Calculated properties

MgAg6Al in P4/mmm by r2SCAN+D3(BJ) -> formation energy per atom -0.08 eV/atom
alpha-V2O5 in Pmmn, +1.5% biaxial strain in the (100) plane by r2SCAN+D3(BJ) -> theoretical smallest direct gap 2.498 eV; vs experiment: unstrained V2O5 (Pmmn): smallest direct gap 2.3 eV (powder, diffuse reflectance)
tetragonal OsGa3 in No. 136, at 6 GPa by PBEsol (remark: without LO-TO splitting) -> highest-frequency Γ mode without LO–TO splitting 328 1/cm
hexagonal Ti3Mo3Ge2Si in No. 189 by PBEsol -> elastic tensor component C33 272.2 GPa, elastic tensor component C44 85.09 GPa, Poisson's ratio from the Hill-averaged bulk and shear moduli 0.313, isotropic aggregate V_P 6.328 km/s, aggregate shear-wave velocity V_S 3.302 km/s, Debye temperature from elastic constants 444.8 K
8H-zinc(II) sulfide by r2SCAN -> lowest q = 0 optical phonon frequency ν_opt (minus sign if imaginary) 33.99 1/cm, mean high-frequency relative permittivity 5.420, static refractive index n(0) averaged over directions 2.328, double refraction (n_e − n_o) 0.006; vs experiment: ZnS (F-43m): electronic permittivity 5.13; ZnS (phase not stated): refractive index 2.356 (Ag-activated); ZnS (wurtzite, P63mc): size of the birefringence 0.02
SrMgZn2F8 in Cmmm, +0.8% biaxial strain in the (001) plane by HSE06 -> theoretical smallest direct gap 7.323 eV
tetragonal B2NP in No. 115, +1.5% (110) biaxial strain by r2SCAN -> lattice strain perpendicular to the (110) planes -0.634 %
monoclinic IrAgCu3 in No. 8, under biaxial strain of +3.6% in the (001) plane, other dimensions fixed by PET-OMAD-S (machine-learned potential) -> lowest q = 0 optical phonon frequency ν_opt (minus sign if imaginary) 51.55 1/cm
orthorhombic Ba2PbV6O18 in No. 21 by N12 (remark: doubtful: the cell and its end members may not have kept one structure) -> mixing energy relative to BaV2O6 and PbV2O6 in the C222 structure 5.211 meV per atom
Mg4AsSe2Cl in I4/mmm by PBE0 -> isotropic shear modulus μ (Hill approximation) 34.06 GPa, Hill Young's modulus E_H 84.51 GPa, elastic tensor component C11 114.4 GPa, elastic tensor component C12 49.31 GPa, elastic tensor component C13 34.20 GPa, elastic tensor component C33 58.93 GPa
Nb4N5 in I4/m, -0.8% biaxial strain in the (001) plane by PBEsol -> electronic DOS in a window of about ±0.2 eV centered on the Fermi energy 0.202 states/eV per atom, strain energy E_s 2.880 meV per atom, average in-plane normal stress (+ tensile, − compressive) -5.428 GPa
CaSn2 in P21/m by BEEF-vdW -> theoretical band gap E_g 0.00 eV
trigonal Ta4Ti2C3 in No. 157 by SevenNet-l3i5 (machine-learned potential) (remark: doubtful: the cell is unstable against strain in DFT) -> isotropic shear modulus μ (Hill approximation) 85.75 GPa, Hill Young's modulus E_H 225.9 GPa, elastic tensor component C11 326.7 GPa, elastic tensor component C12 119.9 GPa, elastic tensor component C13 147.3 GPa, elastic tensor component C33 379.3 GPa
tetragonal Rb2SrSnS4 in No. 121 by HSE06 -> theoretical smallest direct gap 3.475 eV
orthorhombic Mo2AlRh in No. 25 by PET-OMat-S (machine-learned potential) -> volume per atom 15.0 Å3/atom
trigonal Mg2HgZnS4 in No. 156, at 4 GPa by r2SCAN -> unit-cell edge length a 3.914 Å, c lattice constant 12.92 Å, mass per unit volume 4.292 g/cm^3, average nearest-neighbor distance 2.378 Å, min. Hg–1NN distance 2.487 Å, longest Hg–X distance (X = first-shell neighbor) 2.501 Å
tetragonal In6P2As3Sb in No. 115 by HSE06 -> volume per atom 28.5 Å3/atom
tetragonal CoNiCu2 in No. 119 by HSE06 (remark: doubtful: the cells may be in different spin or electronic states, so their differences needn't come from the stated change; without LO-TO splitting) -> highest-frequency Γ mode without LO–TO splitting 242 1/cm
tetragonal CaMgSi2N4 in No. 82 by PBEsol+U (remark: doubtful) -> harmonic mean of the directional hole effective masses 1.843 mₑ
tetragonal rutile tin(IV) oxide by r2SCAN (remark: without LO-TO splitting) -> highest-frequency Γ mode without LO–TO splitting 765 1/cm; vs experiment: highest zone-centre phonon 779.5 cm⁻¹ (rutile, powder, 80 K, Raman spectroscopy)
tetragonal KTlH2F4 in No. 97 by HSE06 -> formation energy per atom -2.06 eV/atom
monoclinic YAlN2 in No. 10 by AM05 -> theoretical smallest direct gap 0.694 eV
CaPbF6 in R-3 by PBEsol (remark: doubtful: it relaxed to a cell whose proportions differ from the given one's by over 8%) -> bulk modulus B 7 GPa
trigonal MgYPt2Al2 in No. 164 by rev-vdW-DF2 -> theoretical band gap E_g 0.00 eV